Calculated properties

DFT (r2SCAN) gives WNiB (Cmcm) (no spin) a mean atomic volume of 10.4 Å3/atom.
the study of doping limits (r2SCAN, against HSE06's band edges) gives SrCaSi (Pnma) a lowest Fermi level attainable by p-type doping, referenced to the VBM of -0.23 eV and an n-type doping limit below the conduction band minimum of -0.73 eV.
DFT (r2SCAN) predicts that SrSn3F12 (P-1) has a total magnetic moment per atom of 0.00 μ_B/atom.
DFT-PBEsol predicts that Pt11Ge6 (Amm2) has a B0 of 197 GPa.
r2SCANh predicts that MnRu15ZnGe15 (R3) has a total magnetic moment per atom of 0.10 μ_B/atom.
r2SCAN+rVV10 predicts that B1 LiF has a heat of formation of -3.20 eV/atom. Experiment gives it a formation enthalpy of -616.9 kJ/mol, or -3.197 eV/atom (298 K, NIST-JANAF thermochemical tables).
DFT (r2SCAN) gives Mn2FeCo3Si2 (R3m) a modulus of elasticity in shear of 122 GPa and an E of 301 GPa.
DFT (r2SCAN) predicts that NiB4 (R-3m) has a total magnetic moment per atom of 0.00 μ_B/atom.